* BiNbO$_4$ (I4$_1$/a): PET-MAD-S 1.6 (machine-learned potential) V/N 13 Å³/atom [experiment: BiNbO4 (P-1): volume = 13.55 Å³/atom (diffraction)]